Simulation summary

r2SCAN meta-GGA gives YCoGa4 [Cmcm] an intensity reflection coefficient at 450 nm of 58 %, an intensity reflection coefficient at 550 nm of 58 %, an intensity reflection coefficient at 633 nm of 57 % and an intensity reflection coefficient at 650 nm of 57 %.

r²SCAN+rVV10 predicts that C6H16CoN10O8 [P-1] has an opposite-spin valence band edge below the VBM of 0.67 eV and an energy of the other spin channel's band edge above the conduction band minimum of 0.96 eV.

r2SCAN meta-GGA predicts that La2Au2Ga3 [C2/m] has a n(Ga 4s) per atom summed over filled states of 1.1, a gallium 4s band centre (filled states only, Fermi level at zero) of -6.41 eV, a n(Ga 4p) per atom summed over filled states of 2.2 and a gallium 4p band centre (filled states only, Fermi level at zero) of -2.85 eV.

r²SCAN+rVV10 predicts that Zr2Te3 [P21/m] has an interband contribution to ε_2 at 3 eV of 9.7 and an interband contribution to ε_2 at 5 eV of 9.2.

r2SCAN meta-GGA gives BaHg4 [I4/mmm] a Ba 5d partial density of states at the Fermi level per eV per Ba atom of 0.88 and a Hg 5d partial density of states at the Fermi level per eV per Hg atom of 0.008.

r2SCAN meta-GGA gives Sc3RuC4 [Immm] a plasma energy of 2.84 eV, an RMS Fermi velocity of 3.38 ×10⁵ m/s, a ρ_0λ product of 23.7 ×10⁻¹⁶ Ω m², a min. plasma freq. of 1.70 eV, a Drude plasma energy (maximum over directions) of 3.61 eV and a product of resistivity and electron mean free path along the most favourable axis of 15.5 ×10⁻¹⁶ Ω m².

r²SCAN + spin-orbit coupling predicts that CsAgAl2Cl8 [P-3] has a hole-band spin splitting of 0.00 meV, a valence-band spin-splitting constant of 0.00 eV Å, an energy separation of the spin-split conduction bands of 0.00 meV and a spin-splitting parameter α of the conduction band of 0.00 eV Å.

r2SCAN meta-GGA predicts that 193Ir Mössbauer spectroscopy of Fe2Co3Ir2 [C2/m] has an isomer shift at Ir nuclei with respect to a metallic Ir absorber of 0.74 mm/s.

r2SCAN meta-GGA predicts that Pt6AuGa [P4/mmm] has a colour parameter L* of 84, a color coordinate a* of -2, a b* (CIELAB color) of 5 and a CIELAB chroma C* of 5.

r2SCAN meta-GGA predicts that ordered In0.5Ga0.5 [C2/m] has a n(In 5s) per atom summed over filled states of 1.2, an indium 5s band centre (filled states only, Fermi level at zero) of -4.84 eV, a n(In 5p) per atom summed over filled states of 1.7, an indium 5p band centre (filled states only, Fermi level at zero) of -3.47 eV, a n(Ga 4s) per atom summed over filled states of 1.2 and a gallium 4s band centre (filled states only, Fermi level at zero) of -5.67 eV.

r²SCAN+rVV10 gives K2MnSe2S [P-1] a mean Bader charge on potassium atoms of 0.82 e, a mean Bader charge on manganese atoms of 1.08 e, a mean Bader charge on selenium atoms of -0.90 e and a mean Bader charge on sulfur atoms of -0.92 e.

r²SCAN+rVV10 gives Ba2BiI [R-3m] an energy spacing of the two uppermost valence bands of 0.00 eV.

r²SCAN+rVV10 gives C14H8Br2 [P2_1] a volume of 11.2 Å³ per atom. Experiment gives it a volume of 11.65 Å³/atom (223 K, diffraction).

r²SCAN+rVV10 predicts that Zr2SiAsTe2 [P-4m2] has a bulk modulus K of 50 GPa.

r²SCAN+rVV10 gives CeH2Cl [P-3m1] a distance to the convex hull of 0.0 meV atom⁻¹, an E_coh of 3.96 eV per atom and a mass per unit volume of 4.45 g/cm³.

r2SCAN meta-GGA gives Au2Zn3Ga [Pmc21] a real dielectric function ε_1(633 nm) of -22 and an imaginary part of the dielectric function at 633 nm of 21.

r2SCAN meta-GGA gives LiCuCO3 [Ibca] an electron DOS effective mass of 2.4 mₑ, a N_C (300 K) of 9.4e+19 cm⁻³, an energy of the next conduction band above the lowest one of 0.14 eV, an effective mass (holes) of 3.2 mₑ, a m_dh* of 14 mₑ and a N_V (300 K) of 1.3e+21 cm⁻³.

r2SCAN meta-GGA gives Pd5TlTe [P4/mmm] an absorption cross section per unit volume of a small sphere in water from 400 to 700 nm of 19 μm²/μm³ and an absorption cross section per unit volume of a small sphere in water from 700 to 1350 nm of 3.8 μm²/μm³.

r2SCAN meta-GGA predicts that BaAg2In10 [Fmmm] has a plasma energy of 4.87 eV, an RMS Fermi velocity of 8.13 ×10⁵ m/s, a ρ_0λ product of 18.0 ×10⁻¹⁶ Ω m², a min. plasma freq. of 4.39 eV, a Drude plasma energy (maximum over directions) of 5.49 eV and a product of resistivity and electron mean free path along the most favourable axis of 14.8 ×10⁻¹⁶ Ω m².

r2SCAN meta-GGA gives Co2Rh2IrPt2 [C2/m] an elastic tensor component C11 of 401 GPa, an elastic tensor component C12 of 199 GPa, an elastic tensor component C13 of 150 GPa, an elastic tensor component C22 of 317 GPa, an elastic tensor component C23 of 216 GPa and an elastic tensor component C33 of 387 GPa.

r2SCAN meta-GGA predicts that MnFeAlSi [Pmmm] has an electric field gradient V_zz at Mn of -3.66 ×10²¹ V/m², a Mn quadrupolar asymmetry parameter η_Q of 0.95, an absolute value of the nuclear quadrupole coupling constant of manganese of 29.2 MHz, a highest ν_NQR(Mn) of 7.78 MHz, an electric field gradient V_zz at Fe of -1.94 ×10²¹ V/m² and a Fe quadrupolar asymmetry parameter η_Q of 0.54.

r2SCAN meta-GGA gives Sc9Ni5Ge8 [Immm] an average interband ε₂ between 800 and 2500 nm of 31.

r2SCAN meta-GGA gives Zr2FeNiSb2 [I-42d] a mean Bader charge on zirconium atoms of 1.49 e, a mean Bader charge on iron atoms of -0.81 e, a mean Bader charge on nickel atoms of -0.89 e and a mean Bader charge on antimony atoms of -0.64 e.

r2SCAN meta-GGA gives Nb4N5 [I4/m] an absorption cross section per unit volume of a small sphere in water from 400 to 700 nm of 25 μm²/μm³ and an absorption cross section per unit volume of a small sphere in water from 700 to 1350 nm of 3.0 μm²/μm³.